Simulation summary

When TiIrGe (P-6m2) (+1.5% [0001] uniaxial strain) is calculated with HSE06, the calculated band gap is 0.0 eV. Experimentally, unstrained TiIrGe (Pnma) has a band gap of 0 eV (a metal, no gap).